Simulation summary

[DFT-LDA] Br2FeNiP2 [Pm] (remark: doubtful: it includes the strain energy of another functional's geometry): enthalpy of formation = -0.35 eV/atom
[DFT (PBEsol)] Al2LaO6Y [P-3m1]: electron effective mass = 0.39 m₀
[DFT (PBE)] AuZn3 [Pm-3m]: lowest zone-centre optic mode frequency (negative when imaginary) = 70.94 1/cm
[HSE06@PBE] SSeW [Pm]: calculated minimum vertical band gap = 1.651 eV; vs experiment: SSeW (alloy, P63/mmc): optical gap = 1.77 eV (1 layer, micro-photoluminescence peak)
[LAK] AgBPb [P63/mmc]: calculated electronic band gap = 0.00 eV
[DFT (PBEsol)] InLi2LuO4 [I-4m2], in the unit cell of Li2ScInO4 (remark: without LO-TO splitting): highest-frequency Γ mode without LO–TO splitting = 599 1/cm
[HSE06@PBE] O8Sn3Zn2 [P63mc], biaxially strained by -3% in the (0001) plane, cell otherwise fixed: calculated minimum vertical band gap = 3.686 eV
[r2SCAN meta-GGA] A15 Ta3Ge [Pm-3n]: atomic volume = 17.0 Å3/atom